When Zn2NCl (Pna21) is calculated with r²SCAN, the average volume per atom is 16.9 Å3/atom.
We ran r2SCAN+DMFT at 600 K with no U on the anions on IrMgO4 (Cmmm) (double counting: following, bands: r2scan, kelvin: 600, wavelength: 633) and found that its PM-phase bandgap Eg in the DMFT calculation of optical spectra is 0.0 eV, its DMFT reflectance at 633 nm is 40 %, its DMFT absorption coefficient at 633 nm is 37.2 per μm, its ∫σ_DMFT(ω)dω/∫σ_band(ω)dω for ħω below 0.5 eV is 86 %, its solar absorptance αs of the smooth metallic surface (DMFT) is 68 % and its visible light transmittance of a 10 nm film (DMFT) is 34.5 %.
When BaSF (C2/m) is calculated with r2SCAN+rVV10, the ρ_calc is 4.67 g/cm^3, the energy above the lowest-energy combination of other phases is -26 meV/atom and the cohesive energy is 5.05 eV/atom.
When IrScSb (Pnma) is calculated with r2SCAN, with independent particles, the film extinction coefficient at 365 nm is 2.41 and the thin-film refractive index (n) at λ = 365 nm is 2.86.
When natisite-type TiLi2SiO5 is calculated with r2SCAN+U, the ρ_calc is 3.10 g/cm^3 and the energy above the lowest-energy combination of other phases is -12 meV/atom.
In experiments on Sn2Th (Cmcm), the volume is 27.79 Å³/atom (diffraction). When Sn2Th (Cmcm) is calculated with r2SCAN+rVV10, the average volume per atom is 28.2 Å3/atom.
We ran Boltzmann equation in r2SCAN on Ag4TeSe5 (I4/m) and found that its mean ratio of phonon line width to phonon frequency at 300 K (DFT-BTE, r2SCAN) is 18.60 %.
We ran r2SCAN+DMFT at 600 K with a fixed double counting on Ru4CoSi (P4/mmm) and found that its change in resistivity ρ on lowering the assumed scattering rate from Γ to Γ/10 is 70 %.